Calculated properties

Hf2TiCN2 (space group I4mm, #107), -1% isotropic strain within the (001) plane; PW91; calculated electronic band gap: 0.00 eV
GeSiC2 (space group P3m1), +2% biaxial strain in the (0001) plane, other dimensions held; GW (G0W0 from PBEsol); calculated electronic band gap: 2.46 eV
In3B4N7 (space group Cm, #8), pressurized to 2 GPa; vdW-DF-C09; calculated electronic band gap: 1.97 eV
Zr3Ag4Ge2 (space group P-62m, #189), -3% equibiaxial strain in (0001), other strain components zero; DFT-LDA; calculated electronic band gap: 0.00 eV
Ca2AuN (space group Fm-3m); GW (G0W0 from PBE); calculated electronic band gap: 0.50 eV
Nb4V2C3N3 (space group P3m1, #156), +3% isotropic strain within the (11-20) plane; DFT (PBE); calculated electronic band gap: 0.00 eV
In3Ga2P5 (space group I-4m2, #119), +2.4% uniaxial deformation along [100], cell otherwise fixed; DFT-LDA; calculated electronic band gap: 0.73 eV
SiGe (space group P-3m1, #164); B3LYP; calculated electronic band gap: 1.78 eV [measured: Si0.5Ge0.5 (alloy, amorphous): optical gap 1.45 eV (film, hydrogenated a-Si,Ge:H, about 50 at.% Ge, glow discharge, Tauc plot)]
KFeF3 (space group P4/mmm); DFT (PBEsol); calculated electronic band gap: 0.00 eV
4H diamond (C) (space group P63/mmc); DFT (PBEsol); calculated electronic band gap: 4.38 eV [measured: C (phase not stated): band gap 5.47 eV (indirect)]
B2NP (space group P3m1, #156), uniaxially strained by +3% along [0001]; WC; calculated electronic band gap: 0.00 eV
NaLiGe2Ta2O10 (space group C2, #5); HSE06@PBE; calculated electronic band gap: 5.30 eV
CaZnNI (space group R3m, #160); DFT (PBE); calculated electronic band gap: 0.17 eV
altaite (PbTe), uniaxially strained by +1.5% along [111]; GW (G0W0 from PBE); calculated electronic band gap: 1.05 eV [measured: unstrained PbTe (Fm-3m): band gap 0.31 eV (direct)]
Sr2TiSnO6 (space group I4/m), on the lattice of Sr2HfSnO6; DFT (PBE); calculated electronic band gap: 2.38 eV
Sr2ScNbO6 (space group Amm2, #38); revPBE; calculated electronic band gap: 1.63 eV
CsCdF2I (space group Pmmm, #47), -1% isotropic strain within the (001) plane; PBE+D3(BJ); calculated electronic band gap: 2.27 eV
RuCoSi4 (space group R-3m, #166); vdW-DF-cx; calculated electronic band gap: 0.00 eV
CdZnW2O8 (space group P2, #3), +0.8% isotropic strain within the (100) plane; DFT (PBE); calculated electronic band gap: 2.87 eV
MoSSe, 2D sheet, biaxially strained in plane by -2%; PBE0@PBE; calculated electronic band gap: 2.80 eV
InGaN2 (space group P3m1, #156); PBEsol+D3; calculated electronic band gap: 0.32 eV [measured: In0.5Ga0.5N (alloy, wurtzite, P63mc): band gap 1.75 eV (film, 295 K, optical absorption)]
CuTaO3 (space group R-3c); DFT (PBE); calculated electronic band gap: 0.73 eV [measured: band gap 2.23 eV (powder, diffuse reflectance)]
wurtzite GaN (space group P63mc, #186), uniaxially strained by +0.5% along [11-20]; DFT (PBEsol); calculated electronic band gap: 1.85 eV [measured: unstrained GaN (P63mc): band gap 3.39 eV (300 K)]
Al2PSb (space group P-4m2); HSE06 hybrid DFT; calculated electronic band gap: 1.23 eV
Ag2PbSnTe4 (space group I-4, #82); r2SCAN meta-GGA; calculated electronic band gap: 0.18 eV
Bi2PbHfO6 (space group R-3, #148), pressurized to 3 GPa; PBE0; calculated electronic band gap: 2.96 eV
rock salt NaCl; GW (G0W0 from PBE); calculated electronic band gap: 8.18 eV [measured: band gap 8.7 eV (single crystal, direct)]
Cd2SeTe (space group P-4m2, #115); B3LYP; calculated electronic band gap: 1.57 eV
Ge2SbGaTe5 (space group P3m1, #156), +2.4% equibiaxial strain in (0001), other strain components zero; r2SCAN meta-GGA; calculated electronic band gap: 0.00 eV
In3GaAs4 (space group P3m1, #156); HSE06 hybrid DFT; calculated electronic band gap: 0.39 eV [measured: In3GaAs4 (alloy, F-43m): band gap 0.57 eV (13 K, photoluminescence)]
TiNiSi2 (space group P4/mmm, #123), uniaxially strained by +2% along [001]; WC; calculated electronic band gap: 0.00 eV
ScBiO2Te (space group I4mm); r2SCAN0; calculated electronic band gap: 2.05 eV